Computed values

We ran PET-MAD-S 1.6 (machine-learned potential) on InGaAs2 (space group P3m1) (+0.75% biaxial strain in the (11-20) plane) and found that its average volume per atom is 26 Å3/atom.

When Lu2Ga2P2SbAs (space group Pmm2) is calculated with SevenNet-0 (machine-learned potential), the wavenumber of the lowest-lying optical phonon at the Brillouin zone centre (negative if imaginary) is 11.86 cm^-1.

We ran MACE-MPA-0 (machine-learned potential) on tetragonal TiVFe2 (space group #123) and found that its heat of formation is -0.3 eV per atom.

We ran PBEsol on a 2D slab of ScSbSTe2 (remark: doubtful) and found that its CBM depth below vacuum is 3.3 eV.

When rhombohedral In2Ga2Sb3As (space group #160) is calculated with r2SCAN, the computed bandgap is 0.0 eV.

When a 2D slab of WTe2 is calculated with HSE06@PBE (remark: doubtful: the step to a band edge, which was taken from another method's bands, may not hold here), the ionization potential is 4.8 eV.

When a sheet of MoS2 (+0.75% uniaxial strain along a shortest lattice vector) is calculated with PW91, the CBM depth below vacuum is 4.4 eV.

We ran PBEsol on rhombohedral Mn3TeO6 (space group #148) (under uniaxial strain of -0.5% in the [11-20] direction) and found that its magnetic moment is 1.5 μB per atom.

When Al7Te10 (space group R32) (+1% biaxial strain in the (10-10) plane, other dimensions held) is calculated with HSE06@PBE, the computed minimum vertical band gap is 2.219 eV.

When monoclinic NaLi3Ta2Nb2O12 (space group #8) is calculated with PBE, the shortest O–X distance (X in the first shell) is 1.783 Å and the largest O–ligand distance in the first coordination shell is 2.482 Å.

When cubic GdN (space group #225) (under an applied pressure of 8 GPa) is calculated with WC, the D(E) averaged from about 0.2 eV below to about 0.2 eV above EF is 0.077 states/eV per atom, the spin polarisation of the electronic states near the Fermi level is 54.17 % and the largest local magnetic moment (spin contribution) is 6.947 Bohr magnetons. As measured, GdN (Fm-3m) has an ordered moment of 7 μB (film, 79.4 nm, for Gd, SQUID saturation magnetisation).

We ran PBE on trigonal Ga2NAs (space group #156) and found that its average volume per atom is 17 Å3/atom.

We ran PBEsol on rhombohedral LuInGa2O6 (space group #146) and found that its average volume per atom is 12 Å3/atom.

We ran PBE+D3(BJ) on trigonal CdZn5S6 (space group #156) (under an applied pressure of 1 GPa) and found that its orientationally averaged effective hole mass (harmonic average) is 0.609 m0.

When cubic Na3LiCl4 (space group #215) is calculated with PBE (remark: without LO-TO splitting), the ω_max(Γ) is 295 cm^-1.

When cubic Li6ZnCl8 (space group #225) is calculated with PBE, the electron band mass is 0.52 m0.